AgAlO2 [Pna21]
functional: r2SCAN+rVV10
mean atomic volume: 12.6 Å³ per atom
measured: volume 12.73 Å³/atom (diffraction)

Ba2SrMgSi2O8 [P-3m1]
functional: r2SCAN meta-GGA
mean atomic volume: 13.9 Å³ per atom

BaAg [Pnma]
functional: r2SCAN meta-GGA
mean atomic volume: 36.2 Å³ per atom
measured: volume 35.86 Å³/atom (diffraction)

chalcopyrite ZnSnAs2 [I-42d]
functional: r2SCAN+rVV10
mean atomic volume: 25.0 Å³ per atom
measured: volume 25.04 Å³/atom (diffraction)

MgZrRh2 [Fm-3m]
functional: DFT (PBEsol)
mean atomic volume: 15.8 Å³ per atom

MgBe2F6 [P43212]
functional: r2SCAN meta-GGA
mean atomic volume: 13.7 Å³ per atom

B2 NaF
functional: r2SCAN+rVV10
mean atomic volume: 10.7 Å³ per atom
measured: NaF (Fm-3m): volume 12.44 Å³/atom (303 K, diffraction)

AuScS2 [R-3m]
functional: r2SCAN+rVV10
mean atomic volume: 22.4 Å³ per atom

Rh2BiSb [Amm2]
functional: r2SCAN+rVV10
mean atomic volume: 18.9 Å³ per atom

NiAs-type CoAs
functional: r2SCAN meta-GGA
mean atomic volume: 13.5 Å³ per atom
measured: CoAs (Cmcm): volume 13.43 Å³/atom (diffraction)

KPt3In5Ga [P-3m1]
functional: r2SCAN+rVV10
mean atomic volume: 25.0 Å³ per atom

Ba11BiCu6W6O36 [P1]
functional: HSE06 hybrid DFT
mean atomic volume: 13.6 Å³ per atom

Ba4Zn5As4O3 [Pmna]
functional: r2SCAN+rVV10
mean atomic volume: 21.0 Å³ per atom

RhPtSb [Pnma]
functional: r2SCAN meta-GGA
mean atomic volume: 17.1 Å³ per atom

TaW2Co2NiB3 [P21/c]
functional: DFT-LDA
mean atomic volume: 10.0 Å³ per atom

YIn(CN2)2 [Pbcn]
functional: r2SCAN meta-GGA
mean atomic volume: 16.8 Å³ per atom